Computed values

## monoclinic GaAlO3 (Cm, monoclinic), ε_biax = -1% in the (001) plane
GGA-PBEsol results
volume: 9.9 Å³/atom

## tetragonal MnFePd3Ni3 (P4mm, tetragonal)
MACE-MPA-0 (machine-learned potential) results
volume: 13.3 Å³/atom

## orthorhombic SrHf7 (Pmm2, orthorhombic), ε_biax = +1.5% in the (001) plane
SevenNet-0 (machine-learned potential) results
remark: doubtful: it relaxed to a cell whose proportions differ from the given one's by over 8%
volume: 24.9 Å³/atom

## luzonite-type In0.75Ga0.25As (P-43m, cubic)
LDA results
volume: 26.1 Å³/atom

## orthorhombic ordered Sn0.5Si0.25Ge0.25O2 (Pmmm, orthorhombic), under uniaxial strain of -0.5% in the [100] direction
rigid-ion Morse (force field) results
volume: 10.4 Å³/atom

## trigonal RuNi2Si6 (P-3m1, trigonal)
GGA-PBEsol results
volume: 13.6 Å³/atom

## rock-salt stannous selenide (Fm-3m, cubic), ε_biax = +0.8% in the (001) plane
GGA-PBEsol results
volume: 26.6 Å³/atom
experiment: unstrained SnSe (Fm-3m): volume 27.27 Å³/atom (diffraction)

## h-BN (P63/mmc)
r2SCAN+rVV10 results
volume: 8.9 Å³/atom
experiment: volume 9.04 Å³/atom (diffraction)

## Li3Au (Fm-3m)
PET-OMat-S (machine-learned potential) results
volume: 15.5 Å³/atom
experiment: volume 15.64 Å³/atom (diffraction)

## trigonal MoNb2N3 (P-3m1, trigonal)
PET-OMAD-S (machine-learned potential) results
volume: 10.3 Å³/atom

## SiGe (P63mc), -4.5% biaxial strain in the (0001) plane
LDA results
volume: 19.1 Å³/atom

## tetragonal NaCu4S3 (P4/mmm, tetragonal)
r²SCAN results
volume: 16.2 Å³/atom

## tetragonal ordered Ca0.5Sr0.5NbO3 (P4/mmm, tetragonal)
GGA-PBE results
volume: 13.1 Å³/atom

## Al4PAs2Sb (Pmm2)
GGA-PBEsol results
volume: 23.7 Å³/atom

## demicheleite-(I) (bismuth thioiodide), under uniaxial strain of +3% in the [010] direction
PBE+D3(BJ) results
volume: 29.9 Å³/atom
experiment: unstrained BiSI (Pnma): volume 29.62 Å³/atom (diffraction)

## layered lithium nickel dioxide (R-3m, rhombohedral), ε_biax = -1.6% in the (0001) plane
PET-OMat-S (machine-learned potential) results
volume: 8.5 Å³/atom